Computed values

Formula	Symmetry	Case	Theory	Result	measured
9R-zinc sulfide	-	-	LDA	calculated Eg^dir 2.161 eV	ZnS (sphalerite, F-43m): band gap 3.6 eV (at Γ)
HfZr2N3	C2/m	O substituting for N (site 1 of 2), 5.56% O	r2SCAN+D3(BJ)-ATM	density of electronic states g(E) within roughly 0.4 eV on either side of the Fermi level 0.315 states/eV per atom	-
ScGe2SbSe5	P3m1	-	HSE06	calculated electronic band gap 0.97 eV	-
CsCl-type rubidium iodide	No. 221	substitutional cesium on the rubidium site, 1 in every 16 substituted	PBE0@PBE	calculated maximum bandgap in the neighbourhood of the Fermi energy 5.285 eV; calculated highest occupied to lowest unoccupied eigenvalue gap 5.285 eV	undoped RbI (Fm-3m): optical gap 5.7 eV (lowest absorption peak)